Computed values

Formula  Symmetry  Case  Functional  Result  measured
Cu3Ni3Sn2  Pmm2  ε_biax = +2% in the (100) plane  r²SCAN  lattice constant a 4.189 Å; lattice constant b 5.484 Å; lattice constant c 4.701 Å; density 9.290 g/cm³; mean distance to the nearest neighbour 2.582 Å; shortest distance from Ni to its first shell of neighbours 2.573 Å  -
VSiC2  P3m1  -  GGA-PBEsol  lattice constant a 3.107 Å; lattice constant c 10.34 Å; density 3.959 g/cm³; mean distance to the nearest neighbour 1.897 Å; shortest distance from V to its first shell of neighbours 1.914 Å; longest distance from V to its first shell of neighbours 2.001 Å  -
Al6GaN7  R3m  ε_biax = -1% in the (0001) plane  GGA-PBEsol  lattice constant a 3.077 Å; lattice constant c 53.49 Å; density 3.745 g/cm³; mean distance to the nearest neighbour 1.888 Å; shortest distance from N to its first shell of neighbours 1.883 Å; longest distance from N to its first shell of neighbours 1.950 Å  -
Ta2Nb3C5  R-3m  +0.5% biaxial strain in the (0001) plane  GGA-PBE  lattice constant a 3.183 Å; lattice constant c 38.67 Å; density 10.29 g/cm³; mean distance to the nearest neighbour 2.238 Å; shortest distance from Nb to its first shell of neighbours 2.240 Å; longest distance from Nb to its first shell of neighbours 2.260 Å  -
Mo2SSe3  P3m1  -  PBE+D3(BJ)  lattice constant a 3.245 Å; lattice constant c 12.57 Å; density 6.677 g/cm³; mean distance to the nearest neighbour 2.486 Å  -
NPTi2  P4/mmm  -  GGA-PBE  lattice constant a 3.295 Å; lattice constant c 4.677 Å; density 4.601 g/cm³; mean distance to the nearest neighbour 2.330 Å; shortest distance from Ti to its first shell of neighbours 2.330 Å; longest distance from Ti to its first shell of neighbours 2.339 Å  -
Ge3PtSr  I4mm  -  GGA-PBEsol  lattice constant a 4.485 Å; lattice constant c 10.07 Å; density 8.209 g/cm³; mean distance to the nearest neighbour 2.648 Å  a = 4.486, c = 10.136 Å (BaNiSn3 type, powder, X-ray Rietveld refinement)
MAX-phase CGaMo2  -  ε_biax = -0.75% in the (0001) plane  GGA-PBEsol  lattice constant a 3.013 Å; lattice constant c 13.18 Å; density 8.773 g/cm³; mean distance to the nearest neighbour 2.261 Å; shortest distance from Mo to its first shell of neighbours 2.101 Å; longest distance from Mo to its first shell of neighbours 2.101 Å  unstrained CGaMo2 (P63/mmc): a = 3.01, c = 13.18 Å (powder), density = 8.79 g/cm³ (theoretical density from lattice parameters)
EuNb2O7Sr  Cmc21  -  PBE+U  lattice constant a 4.003 Å; lattice constant b 27.34 Å; lattice constant c 5.818 Å  -
AlCo4CuSe8  F-43m  -  GGA-PBE  lattice constant a 10.14 Å; density 6.108 g/cm³; mean distance to the nearest neighbour 2.396 Å; shortest distance from Co to its first shell of neighbours 2.364 Å; longest distance from Co to its first shell of neighbours 2.435 Å  -
AuCuHg2Si2  F222  P = 15 GPa  GGA-PBEsol  lattice constant a 5.121 Å; lattice constant b 8.024 Å; lattice constant c 9.244 Å; density 12.55 g/cm³; mean distance to the nearest neighbour 2.581 Å; shortest distance from Au to its first shell of neighbours 2.560 Å  -
Pb2HfTiO6  P4/mmm  at 10 GPa  GGA-PBEsol  lattice constant a 3.969 Å; lattice constant c 7.859 Å; density 9.882 g/cm³; mean distance to the nearest neighbour 2.105 Å; shortest distance from O to its first shell of neighbours 1.885 Å; longest distance from O to its first shell of neighbours 2.044 Å  -
Li2O  Fm-3m  -2% biaxial strain in the (111) plane  r²SCAN  lattice constant a 4.526 Å; density 2.142 g/cm³; mean distance to the nearest neighbour 1.948 Å; shortest distance from O to its first shell of neighbours 1.948 Å; longest distance from O to its first shell of neighbours 1.996 Å; strain normal to the (111) plane 1.481 %  unstrained Li2O (Fm-3m): density = 2013 kg/m³, or 2.013 g/cm³ (298 K); unstrained Li2O (antifluorite, Fm-3m): a = 4.619 Å
Ti3MoSi3Ge  Pm  -1% biaxial strain in the (001) plane  GGA-PBEsol  lattice constant a 4.402 Å; lattice constant b 3.457 Å; lattice constant c 7.605 Å; density 5.689 g/cm³; mean distance to the nearest neighbour 2.552 Å; shortest distance from Ti to its first shell of neighbours 2.512 Å  -
InGaNAs  P3m1  -  GGA-PBEsol  lattice constant a 3.605 Å; lattice constant c 6.618 Å; density 6.096 g/cm³; mean distance to the nearest neighbour 2.237 Å; shortest distance from In to its first shell of neighbours 2.170 Å; longest distance from In to its first shell of neighbours 2.170 Å  -
tantalum dioxybromide (TaO2Br)  P42/mmc  P = 4.5 GPa  GGA-PBE  lattice constant a 4.608 Å; lattice constant c 7.672 Å; density 5.971 g/cm³; mean distance to the nearest neighbour 2.111 Å; mean distance from the Br site to its 2 nearest neighbours 2.304 Å  -